Computed values

HSE06 hybrid DFT gives NaAuS$_{3}$ (C2/c, No. 15) (remark: without LO-TO splitting) an ω$_{max}$(Γ) of 473 cm-1.

rVV10 predicts that OF$_{2}$ (oxygen difluoride) (I4$_{1}$/amd, No. 141) (remark: without LO-TO splitting) has an ω$_{max}$(Γ) of 922 cm-1.

mBJ gives LiAg$_{2}$SbS$_{4}$ (I$\bar{4}$, No. 82) (uniaxially strained by +1% along [110]) a calculated band-gap energy of 1.68 eV.

SevenNet-0+D3(BJ) (machine-learned potential) gives BeS (beryllium sulfide) (P$\bar{3}$m1, No. 164) (biaxial ε$_{∥}$ = -3%, (0001) plane) a ΔE vs. the undeformed cell of 18.73 meV/atom and a ⟨σ$_{∥}$⟩ (tension positive) of -6.464 GPa.

PET-OMat-S (machine-learned potential) gives ordered Mg$_{0.4}$Cd$_{0.2}$Zn$_{0.4}$Te (R3m, No. 160) a C$_{44}$ of 12.40 GPa, a polycrystalline Poisson's ratio ν (Hill average) of 0.323, a v$_{L}$ (polycrystal) of 3.461 km s⁻¹, an isotropic aggregate V$_{S}$ of 1.770 km s⁻¹ and a Debye temperature derived from elastic moduli of 184.3 K.

DFT (PBEsol) predicts that brownmillerite Sr2In2O5 (Ima2) (-0.8% uniaxial strain along [100]) has a V/N of 15.4 Å^3/atom. In experiments on unstrained Sr2In2O5 (Ima2), the volume is 15.46 Å³/atom (diffraction).

r2SCAN+rVV10 gives GeS (germanium monosulfide) (P3m1, No. 156) (biaxial ε$_{∥}$ = -1%, (0001) plane) a V/N of 23.4 Å^3/atom. When unstrained GeS (Pnma) is measured, the volume is 20.48 Å³/atom (diffraction).

AM05 predicts that Cs$_{2}$LiTlCl$_{6}$ (Fm$\bar{3}$m, No. 225) (biaxial ε$_{∥}$ = +1.5%, (001) plane) has a ΔE vs. the undeformed cell of 0.780 meV/atom and a ⟨σ$_{∥}$⟩ (tension positive) of 0.302 GPa.